Simulation summary

When cubic silicon pyrophosphate (Pa-3, cubic) is calculated with BLYP, the calculated band gap is 5.34 eV. We ran revPBE on orthorhombic dinickel silicide (Pnma, orthorhombic) and found that its bulk modulus is 181 GPa. When it is measured, the bulk modulus is 147 GPa (Pbnm, third-order Birch-Murnaghan fit to 75 GPa, X-ray diffraction). We ran DFT (r2SCAN) on cubic beryllium telluride (F-43m, cubic) (crystal structure from r2SCAN with D4 dispersion) and found that its electronic permittivity is 6.90. Measurements on it find an electronic permittivity of 7 (zinc blende, 298 K, infrared reflection). We ran PBE+D3 on monoclinic In2Li2SiSe6 (Cc, monoclinic) and found that its calculated least direct gap is 1.46 eV. As measured, it has a band gap of 2.54 eV (powder). When CdCl2-type cobalt(II) chloride (cell and atomic positions from r²SCAN+U+rVV10) is calculated with r²SCAN+U+rVV10 with independent particles and HSE06's gap, where absorption reaches 1 per μm, the calculated optical gap is 4.54 eV. Experimentally, it has an optical gap of 3.35 eV (single crystal, charge-transfer absorption edge). We ran DFT (PBE) on orthorhombic CaZrO3 (Pnma) and found that its lattice constant a is 5.802 Å, its lattice constant b is 8.067 Å and its lattice constant c is 5.615 Å. Experimentally, it has a = 5.759, b = 8.007, c = 5.583 Å (diffraction, on the paper's own axes). When B1 strontium selenide is calculated with DFT (PBEsol), the highest phonon at Γ with LO-TO splitting is 199 cm⁻¹ and the LO phonon at Γ is 199 cm⁻¹. In experiments on it, the zone-centre LO phonon is 201 cm⁻¹. We ran r²SCAN, corrected for spin-orbit coupling on cubic Cd6Yb (I23, cubic) and found that its energy of formation is -0.23 eV/atom. When chalcopyrite copper indium sulfide is calculated with revPBE (remark: without LO-TO splitting), the top optical phonon is 291 cm-1. As measured, it has a highest zone-centre phonon of 328 cm⁻¹ (infrared spectroscopy). We ran hybrid DFT (HSE06) on BaZnP2O7 (P-1) and found that its volume is 13.4 Å³/atom. In the lab, it shows a volume of 13.01 Å³/atom (diffraction). When cubic Bi4Pd3Ce3 (I-43d, cubic) is calculated with revPBE+D3, the lattice constant a is 9.859 Å. When Bi4Pd3Ce3 (I-43d) is measured, a = 10.058 Å (cubic Y3Sb4Au3 type, XRD). We ran hybrid DFT (HSE06) on beta-gallium(II) sulfide (P63/mmc, hexagonal) and found that its static permittivity is 6.9. Experiment gives GaS (P63/mmc) a static permittivity of 8.63 (average over crystal directions). When half-Heusler NiTiSb is calculated with r²SCAN+D3 (remark: in its own antiferromagnetic order), the net moment is 0.00 μB/atom. We ran HSEsol on EuMnO3 (Pnma) and found that its calculated band gap is 1.58 eV. We ran DFT-LDA on hexagonal barium manganite (P63mc, hexagonal) (remark: of the electrons alone, at long wavelengths) and found that its refractive index is 2.61 and its birefringence is 1.11. We ran B3LYP on α-bismuth tantalate and found that its static permittivity is 43.8. Experimentally, BiTaO4 (phase not stated) has a static permittivity of 43.5 (ceramic, at microwave frequency).